hcp Al (P63/mmc), +0.8% uniaxial strain along [0001] / r²SCAN / lattice parameter a: 2.823 Å / length of lattice vector c: 4.676 Å / ρ_calc: 2.777 g/cc / average nearest-neighbour interatomic distance: 2.823 Å / smallest first-neighbour distance of aluminum: 2.823 Å / maximum distance from Al to its first-shell neighbors: 2.850 Å; vs measured: unstrained Al (phase not stated): density 2.7 g/cm³ (293 K, cubic)
Nb2SnSe6 (P-3m1) / rev-vdW-DF2 / frequency of the lowest Γ-point optical mode (negative values denote imaginary frequencies): 21.98 cm-1
Ba3Hf3Sb5P (Cm) / optPBE-vdW / DOS near E_F (about ±0.4 eV): 0.289 states/eV per atom / enthalpy of mixing ΔH_mix from the R-3m end members BaHfP2 and BaHfSb2: 15.04 meV atom⁻¹
RhSbSe (P213) / TM / ΔH_f: -0.6 eV atom⁻¹
Sc3Pt2Ga (Immm) / AM05 / DOS near E_F (about ±0.4 eV): 0.580 states/eV per atom
BaAg2SiSe3S (Cm) / r2SCAN+D3(BJ) / computed band gap: 0.9 eV
MgHgZnSSe2 (Cc) / HSE / enthalpy of mixing ΔH_mix from the Imm2 end members Mg2ZnSSe2 and Hg2ZnSSe2: 0.762 meV atom⁻¹
LaCo2Ga (R-3m) / MACE-MPA-0 (machine-learned potential) (remark: doubtful: it relaxed to a cell whose proportions differ from the given one's by over 8%) / frequency of the lowest Γ-point optical mode (negative values denote imaginary frequencies): 64.11 cm-1
CdMg3S2Te2 (Pm), (001) biaxial strain, ε = +0.75% / rVV10 / computed band gap: 0.8 eV
Ta5MoCN5 (P3m1) / PBEsol+DMFT / long-time d-shell moment in the paramagnet (maximum over sites): 0.022 Bohr magnetons / instantaneous d-shell moment (maximum over sites): 1.677 Bohr magnetons / m*/m_band: 1.033
Ca2Al2In (Immm) / GGA-PBEsol / DOS near E_F (about ±0.2 eV): 0.639 states/eV per atom / G_VRH: 25.90 GPa / Hill Young's modulus E_H: 65.29 GPa / direction-averaged ω_p: 4.910 eV / direction-averaged ρλ: 13.54 10⁻¹⁶ Ω m² / isotropic Poisson ratio (VRH): 0.260
calcium pyrotantalate (Fd-3m), under uniaxial strain of -4.5% in the [111] direction, other dimensions fixed / r²SCAN (remark: doubtful) / ε_s: 69; vs measured: unstrained Ca2Ta2O7 (monoclinic weberite polytype): static permittivity 22.6 (ceramic, microwave frequency, corrected for porosity)
SrMg5Sb4 (P-3m1) / r²SCAN / volume per atom: 28 Å^3/atom
MoTaN (P4/nmm) / r2SCAN+rVV10+SOC / DOS near E_F (about ±0.2 eV): 0.464 states/eV per atom
Hf2In2N (R-3m) / r²SCAN / DOS near E_F (about ±0.2 eV): 0.358 states/eV per atom
silicon tetrafluoride (I-43m), at 4 GPa / r2SCAN+D3(BJ) (remark: doubtful) / volume per atom: 12 Å^3/atom; vs measured: SiF4 (I-43m) at ambient pressure: volume 15.83 Å³/atom (diffraction)
TiNbPt6 (P4/mmm), in the TiNbRu6 lattice / GGA-PBEsol / electron-phonon resistivity at 300 K: 34 micro-ohm cm
AlB2-type magnesium diboride / vdW-DF3-opt2 / volume per atom: 10 Å^3/atom; vs measured: volume 9.68 Å³/atom (diffraction)
NbFe5 (F-43m), at 6 GPa / r²SCAN (remark: without LO-TO splitting) / maximum zone-center phonon frequency (no LO-TO splitting): 462 cm-1
TaVPt6 (Cmmm) / PET-OMat-S (machine-learned potential) (remark: without LO-TO splitting) / maximum zone-center phonon frequency (no LO-TO splitting): 183 cm-1
PdGeTe (F-43m) / GGA-PBEsol (remark: doubtful) / electron-phonon interaction constant lambda: 0.136
In2Ga4PAs5 (Pmm2) / PET-MAD-S 1.6 (machine-learned potential) / θ_D from the mean sound velocity: 299.8 K
ScTaB2 (Amm2) / HSE (remark: doubtful: it includes the strain energy of another functional's geometry) / ΔH_f: -0.7 eV atom⁻¹
Rb2Au2SeS (Amm2) / r2SCAN+D3(BJ) / highest Γ-point phonon frequency of the simulation cell: 329.1 cm-1 / enthalpy of mixing ΔH_mix from the Cmcm end members RbAuS and RbAuSe: 2.246 meV atom⁻¹